First-principles data

| Crystal | Symmetry | System | Functional | Remark | Result | observed |
|---|---|---|---|---|---|---|
| CH$_{6}$BF$_{4}$N$_{3}$ | R3m | at 3 GPa | HSE06+D3 | doubtful: the pseudopotential, basis or grid may have caused an error | unit cell dimension a 7.249 angstrom; c 7.821 angstrom; volumetric mass density 2.056 g/cm3; (V − V$_{0}$)/V$_{0}$ -11.66 % | CH6BF4N3 (R3m) at ambient pressure: a = 7.452, c = 9.105 Å (diffraction) |
| CuGaHg$_{2}$Te$_{4}$ | I$\bar{4}$2m | - | r2SCANh | - | theoretical bandgap energy 0.51 eV | - |